Computed values

Compound  Symmetry  Case  Functional  Result  experiment
Rh2O3  Pbcn  temperature: 300  Boltzmann equation in r2SCAN  r2SCAN direction-averaged lattice thermal conductivity κ_L at 300 K 48.0 W/m-K; lowest principal lattice thermal conductivity at 300 K from the phonon Boltzmann equation with r2SCAN force constants 43.44 W/m-K; κ_L anisotropy (max/min) at 300 K from the r²SCAN phonon BTE 1.18; average phonon broadening relative to mode frequency at 300 K from the BTE with the r2SCAN functional 0.4 %; off-diagonal share of the lattice thermal conductivity at 300 K from r2SCAN Boltzmann transport 1 %  -
chalcopyrite CuInS2  I-42d  -  Boltzmann equation in r2SCAN  r2SCAN direction-averaged lattice thermal conductivity κ_L at 300 K 9 W/m-K  thermal conductivity 0.037 W/(cm K) (chalcopyrite)
ScF3  P6/mmm  -  Boltzmann equation in r2SCAN  r2SCAN direction-averaged lattice thermal conductivity κ_L at 300 K 3.2 W/m-K  ScF3 (Pm-3m): thermal conductivity 9.6 W/(m K) (single crystal, 300 K, absolute steady-state axial heat flow)
orthorhombic LuAlO3  -  temperature: 300  Boltzmann equation in r2SCAN  r2SCAN direction-averaged lattice thermal conductivity κ_L at 300 K 11.2 W/m-K; lowest principal lattice thermal conductivity at 300 K from the phonon Boltzmann equation with r2SCAN force constants 10.52 W/m-K; κ_L anisotropy (max/min) at 300 K from the r²SCAN phonon BTE 1.12; average phonon broadening relative to mode frequency at 300 K from the BTE with the r2SCAN functional 1.4 %; off-diagonal share of the lattice thermal conductivity at 300 K from r2SCAN Boltzmann transport 5 %  thermal conductivity 11 W/(m K) (perovskite, 298 K, undoped, average of literature values)
NaAlSeS  Pna2_1  temperature: 300  Boltzmann equation in r2SCAN  r2SCAN direction-averaged lattice thermal conductivity κ_L at 300 K 1.22 W/m-K; lowest principal lattice thermal conductivity at 300 K from the phonon Boltzmann equation with r2SCAN force constants 0.91 W/m-K; κ_L anisotropy (max/min) at 300 K from the r²SCAN phonon BTE 1.76; average phonon broadening relative to mode frequency at 300 K from the BTE with the r2SCAN functional 6.0 %; off-diagonal share of the lattice thermal conductivity at 300 K from r2SCAN Boltzmann transport 23 %  -
GaRhO3  P63/mmc  temperature: 300  Boltzmann equation in r2SCAN  r2SCAN direction-averaged lattice thermal conductivity κ_L at 300 K 66.2 W/m-K; lowest principal lattice thermal conductivity at 300 K from the phonon Boltzmann equation with r2SCAN force constants 41.40 W/m-K; κ_L anisotropy (max/min) at 300 K from the r²SCAN phonon BTE 1.90; average phonon broadening relative to mode frequency at 300 K from the BTE with the r2SCAN functional 0.7 %; off-diagonal share of the lattice thermal conductivity at 300 K from r2SCAN Boltzmann transport 0.0 %  -
AlHfF7  Cmme  temperature: 300  Boltzmann equation in r2SCAN  r2SCAN direction-averaged lattice thermal conductivity κ_L at 300 K 6.7 W/m-K; lowest principal lattice thermal conductivity at 300 K from the phonon Boltzmann equation with r2SCAN force constants 4.39 W/m-K; κ_L anisotropy (max/min) at 300 K from the r²SCAN phonon BTE 2.19; average phonon broadening relative to mode frequency at 300 K from the BTE with the r2SCAN functional 2.5 %; off-diagonal share of the lattice thermal conductivity at 300 K from r2SCAN Boltzmann transport 10 %  -
In2Se3  C2/m  temperature: 300  Boltzmann equation in r2SCAN  r2SCAN direction-averaged lattice thermal conductivity κ_L at 300 K 1.02 W/m-K  In2Se3 (α1, hexagonal): thermal conductivity 1.05 W/(m K) (300 K, lattice part)